Calculated properties

rhombohedral boron nitride | rev-vdW-DF2 | cell volume per atom 8.9 Å³/atom [measured: BN (F-43m): volume 5.91 Å³/atom (diffraction)]
GaAlB2N4 (P3m1), (11-20) surface, 4.3 Å film | AM05 (remark: doubtful: it includes the strain energy of another functional's geometry) | specific surface energy 1.48 J/m²
KMnP(100) surface (P4/nmm), 7.6 Å thick layer | GGA-PBE (remark: not the ground state) | workfunction 3.06 eV
potassium fluorotitanate(10-10) surface (P-3m1), 20.2 Å thick layer | GGA-PBE | electron affinity (EA) 2.63 eV
monoclinic hafnia, neutral oxygen vacancy (4-fold site), 24-atom cell, Hf-rich growth conditions | GGA-PBE | E_form 0.99 eV
ordered W0.5Mo0.5S1.5Se0.5 (Pm), sheet, 3 monolayers | PBE+D3(BJ) | average nearest-neighbour interatomic distance 2.424 angstrom | distance between the outermost atomic planes 15.63 angstrom | mean interlayer d-spacing 6.164 angstrom
MgCd2S2Se (Cm), Br substituting for S (next to 3 Cd and 1 Mg), under -2.4% of biaxial strain in the (11-20) plane (on the ordered crystal's own axes), 1 in 8 | GGA-PBEsol | lattice constant a 7.006 angstrom | b-axis lattice constant 4.356 angstrom | length of lattice vector c 9.888 angstrom | average distance from the impurity site to the 4 nearest atoms 2.762 angstrom | per-atom volume change ΔV/V_0 2.519 %
CsCl-type LiAg (Pm-3m) | GGA-PBEsol | formation energy -0.19 eV per atom
ordered ScIn0.5Ga0.5O3 (R3) | GGA-PBEsol | ε(0) 17.6
Hf3S5Se (P3m1), neutral selenium vacancy, supercell size: 36 atoms | rev-vdW-DF2 (remark: doubtful: the moment doesn't fit the electron count, so bands are partly filled on this k-mesh) | total spin moment per cell 1.219 μB | maximum local spin moment 0.160 μB
PdSb2 (Pa-3), (111) surface, 7.5 Å film | GGA-PBE | mean density of states in a window of roughly ±0.4 eV centred on E_F 0.416 states/eV per atom
Ta2V3CN4 (I4/mmm) | r2SCAN meta-GGA | mean density of states in a window of roughly ±0.2 eV centred on E_F 0.601 states/eV per atom
Lu2Co3Ru3B4 (Cmmm) | GGA-PBEsol | D_calc 10.43 g/cm³ | average nearest-neighbour interatomic distance 2.226 angstrom | lattice constant a 5.279 angstrom | b-axis lattice constant 9.021 angstrom | length of lattice vector c 5.839 angstrom | mean interatomic distance between cobalt and its 4 nearest neighbouring atoms 2.094 angstrom
LaRu2Al2B (P4/mmm), Pt substituting for Ru, 1 in 8 | GGA-PBE | mean density of states in a window of roughly ±0.4 eV centred on E_F 0.402 states/eV per atom
ordered KTa0.5Nb0.5O3 (P4/mmm), neutral oxygen vacancy (next to 2 Nb), supercell size: 30 atoms | GGA-PBEsol | mean outward displacement of first-shell atoms from the defect site 0.173 angstrom | largest displacement of a host atom 0.173 angstrom
CrNiTe2(010) surface (Imm2), 17.1 Å thick layer | GGA-PBE | workfunction 4.58 eV
Al4N3P (P3m1), carbon on the nitrogen site (site 3 of 3), doped with 8.33% carbon | PBE+D3(BJ) | mean density of states in a window of roughly ±0.4 eV centred on E_F 0.051 states/eV per atom
ScAl2N3 (Immm), neutral scandium-on-aluminum antisite, 30-atom supercell, referenced to the pure elements | r2SCAN meta-GGA | E_form -1.01 eV
sodium iodide (I4/mmm), mercury on the sodium site, (001)-oriented, in-plane biaxial strain of -1.2%, 1 of 16 sites doped | GGA-PBE (remark: doubtful: it includes the strain energy of another functional's geometry) | energy of substitution 2.88 eV
O3-type sodium chromium disulfide, phosphorus on the sulfur site, doped with 12.5% phosphorus | GGA-PBEsol | calculated largest spacing between adjacent energy levels near the Fermi level 0.418 eV | calculated gap between the highest occupied and lowest unoccupied levels 0.000 eV
BaPI (Cc) | r2SCAN meta-GGA | cell volume per atom 36.8 Å³/atom
ordered Mg0.5Cd0.5Cl2, neutral cadmium vacancy in a sheet, supercell size: 24 atoms | revPBE+D3 | E_vac − E_VBM 7.39 eV
ZrTaSi2 (R-3m) | GGA-PBEsol | mean density of states in a window of roughly ±0.4 eV centred on E_F 0.507 states/eV per atom
Na3AlGeSe (Cc) | GGA-PBEsol | lattice constant a 9.338 angstrom | b-axis lattice constant 13.76 angstrom | length of lattice vector c 6.122 angstrom
ordered Zr0.5Ti0.5Ge0.5Si1.5 (C2) | GGA-PBE | shortest interatomic distance d_min 2.608 angstrom
monoclinic ZrO2 (P21/c), Nb substituting for Zr, 1 in 8 | optB88-vdW | calculated largest spacing between adjacent energy levels near the Fermi level 3.033 eV | calculated gap between the highest occupied and lowest unoccupied levels 0.126 eV [measured: undoped ZrO2 (P21/c): band gap 5.5 eV]
ilmenite-type zinc metastannate (R-3), antimony on the tin site, site fraction 1/8 | GGA-PBE | lattice constant a 5.396 angstrom | length of lattice vector c 14.34 angstrom | average distance from the impurity site to the 6 nearest atoms 2.053 angstrom | per-atom volume change ΔV/V_0 1.000 %
ordered YTa0.5Nb0.5O4 (C2), phosphorus on the oxygen site (site 4 of 4), site fraction 1/16 | HSE06@PBE (remark: doubtful) | calculated largest spacing between adjacent energy levels near the Fermi level 1.232 eV
NbSiC2(10-10) surface (P63mc), 8.3 Å thick layer | DFT-LDA | workfunction 4.96 eV
magnesium germanium nitride (R-3m) | GGA-PBEsol | lattice constant a 2.965 angstrom | length of lattice vector c 14.93 angstrom | D_calc 5.476 g/cm³ | average nearest-neighbour interatomic distance 2.080 angstrom | shortest interatomic distance d_min 2.041 angstrom [measured: MgGeN2 (Pna21): density 4.41 g/cm³ (X-ray density, X-ray powder diffraction)]
GeSb2SeTe3 (R3m), sheet, 1L nanosheet | rev-vdW-DF2 (remark: doubtful) | electron affinity (EA) 5.03 eV
Ti3Nb3Al2C4 (P-3m1) | GGA-PBEsol | lattice constant a 3.078 angstrom | length of lattice vector c 18.78 angstrom